PBEsol run on scandium gallium aluminum oxide ScGa2AlO6 (R3) finished: mean electron effective mass = 0.36 m_e
PBEsol run on titanium germanide TiGe (P4/nmm) finished: density of states within about 0.2 eV of the Fermi level = 0.626 states/eV per atom
PET-OMat-S (machine-learned potential) run on ZrSi5C5Sn (P3) finished: lowest optical phonon at the zone centre (negative if imaginary) = 139.8 cm⁻¹
PBEsol run on SiFe2Al (Fm-3m) finished: volume = 11 Å³/atom
r2SCAN run on ordered Ga0.5Al0.5N (P3m1), (11-20) in-plane biaxial strain of -2.4% finished: static dielectric constant = 9
PBEsol run on zinc-blende gallium antimonide (F-43m), using the AlSb cell parameters finished: mean distance to the nearest neighbour = 2.671 Å, mean distance from the Ga site to its 4 nearest neighbours = 2.671 Å
HSE06@PBE run on ordered Cd0.25Zn0.75O (P3m1), +1.5% (0001) biaxial strain, out-of-plane dimension fixed finished: theoretical smallest direct gap = 1.719 eV; vs experimental value: Cd0.25Zn0.75O (alloy, P63mc): band gap 2.46 eV (film, near-band-edge luminescence)
PET-OMAD-S (machine-learned potential) run on ordered Ge1.5Si1.5N4 (Imm2), ε_[100] = +1.5%, uniaxial finished: energy relative to the unstrained cell = 3.218 meV/atom, uniaxial stress, positive in tension = 7.618 GPa